Computed values

[rVV10] 1T-vanadium diselenide, at 1.5 GPa: magnetic moment per atom = 0.24 μB/atom
[SevenNet-l3i5 (machine-learned potential)] YZrSbO6 in P312: volume per atom = 13.8 Å³ per atom
[PBEsol] Ti4N2O5 in I4cm: bulk modulus B_0 = 234 GPa
[HSE06] orthorhombic Hf3In3Ti2 in No. 71, [001]–[100] shear strain: +3.6%: calculated VBM–CBM gap = 0.00 eV
[PBEsol] monoclinic GeIr4Si3Zr4 in No. 6, under uniaxial strain of -4.5% in the [100] direction: volume per atom = 15.7 Å³ per atom
[MACE-MPA-0 (machine-learned potential)] cubic O6ScSn2Ta in No. 225 (remark: without LO-TO splitting): ω_max(Γ) = 795 1/cm
[CAM-B3LYP] triclinic Mg2O3Te2Zn3 in No. 1: calculated VBM–CBM gap = 4.02 eV
[SG4] In8O8Te3S in P4/mmm: density of states N(E) averaged over approximately E_F ± 0.4 eV = 0.225 states/eV per atom
[PBEsol] Bi2Ge2O7 in Fd-3m, +1.2% uniaxial strain along [001]: calculated minimum direct band gap = 2.830 eV
[r2SCAN] cubic FeW3 in No. 225: density of states N(E) averaged over approximately E_F ± 0.2 eV = 0.551 states/eV per atom, mean Fermi speed = 3.320 10⁵ m/s, spin polarisation near the Fermi level = 22.13 %, largest local magnetic moment (spin contribution) = 2.520 μB
[DD-RSH-CAM] SrSe in Pm-3m, on the lattice of BaSe: calculated minimum direct band gap = 2.500 eV [measured: unstrained SrSe (NaCl type, Fm-3m): smallest direct gap = 4.47 eV (single crystal, 2 K, direct gap at X point)]
[r2SCAN] tetragonal GaRu2Sc3 in No. 123, -2% biaxial strain parallel to (001): density of states N(E) averaged over approximately E_F ± 0.2 eV = 0.449 states/eV per atom, strain energy E_s = 9.398 meV atom⁻¹, half-trace of the in-plane stress tensor (compression negative) = -4.611 GPa
[r2SCAN] IrI3 in P-31m: calculated VBM–CBM gap = 1.35 eV [measured: IrI3 (C2/m): band gap = 1.49 eV (powder, 295 K, diffuse reflectance)]
[GW (G0W0 from r2SCAN)] monoclinic Al3AsS3 in No. 8: calculated minimum direct band gap = 2.849 eV, median of the optical transition energies = 7.461 eV
[HSE06] rhombohedral BaCdClP in No. 160, cell parameters taken from BaSrPCl: calculated minimum direct band gap = 1.736 eV
[HSE06] CaFeOTe in Cmcm: enthalpy of formation = -1.78 eV/atom